DFT results

Experiment gives CdZn3Se4 (alloy, F-43m) a band gap of 2.46 eV (film, 15 K, photoluminescence). Within DD-RSH-CAM with spin-orbit coupling, CdZn3Se4 in No. 215 is found to have a theoretical energy band gap of 2.55 eV. Within DFT-HSE06, SnCl2F2 in No. 139 is found to have a theoretical energy band gap of 3.96 eV. Ir2AlSi in No. 139 was studied in DFT-r2SCAN, where its theoretical energy band gap equals 0.00 eV. RbY(SO4)2 in No. 164 was studied in GW (G₀W₀@r2SCAN), where its theoretical energy band gap equals 9.04 eV. Within DFT-r2SCAN, Lu5Pt3 in P63/mcm is found to have a theoretical energy band gap of 0.00 eV. NaLaPo2 in No. 166 was studied in r2SCAN+rVV10, where its theoretical energy band gap equals 1.54 eV. Within r2SCAN+rVV10, Al2GeTe4 in No. 166 is found to have a theoretical energy band gap of 1.12 eV. Within DFT-HSE06, TlCuBeSe2 in No. 66 is found to have a theoretical energy band gap of 1.54 eV.